Calculated properties

Task: estimate the DFT-HSE06 result for Ti<sub>4</sub>Co<sub>7</sub>Ni (space group P2/m) (external pressure of 20 GPa).
Answer: average volume per atom 10.9 Å³/atom

Q: What does DFT-PBEsol give for Sn<sub>2</sub>PbGe<sub>3</sub>Te<sub>6</sub> (space group P1)?
A: The average volume per atom is 29.1 Å³/atom.

Q: What does DFT-PBEsol give for wurtzite ZnSe (space group P63mc) (at 3 GPa)?
A: The average volume per atom is 21.5 Å³/atom.
When ZnSe (P63mc) at ambient pressure is measured, the volume is 22.39 Å³/atom (diffraction).

Task: estimate the PET-MAD-S 1.6+D3(BJ) (machine-learned potential) result for wurtzite InAs (space group P6<sub>3</sub>mc) (+1.6% [0001] uniaxial strain).
Answer: average volume per atom 28.3 Å³/atom
In experiments on unstrained InAs (F-43m), the volume is 27.79 Å³/atom (diffraction).

Q: What does DFT-PBEsol give for Au<sub>2</sub>CdSnSeSTe<sub>2</sub> (space group Cm)?
A: The average volume per atom is 28.4 Å³/atom.

Task: estimate the rev-vdW-DF2 result for ThCr2Si2-type SrRh<sub>2</sub>As<sub>2</sub>.
Answer: average volume per atom 20.0 Å³/atom

Q: What does DFT-HSE06 give for Cu<sub>2</sub>Al (space group Cmc2<sub>1</sub>)?
A: The average volume per atom is 13.2 Å³/atom.

Task: estimate the DFT-PBEsol result for AuAlS<sub>2</sub> (space group I-42d).
Answer: average volume per atom 20.4 Å³/atom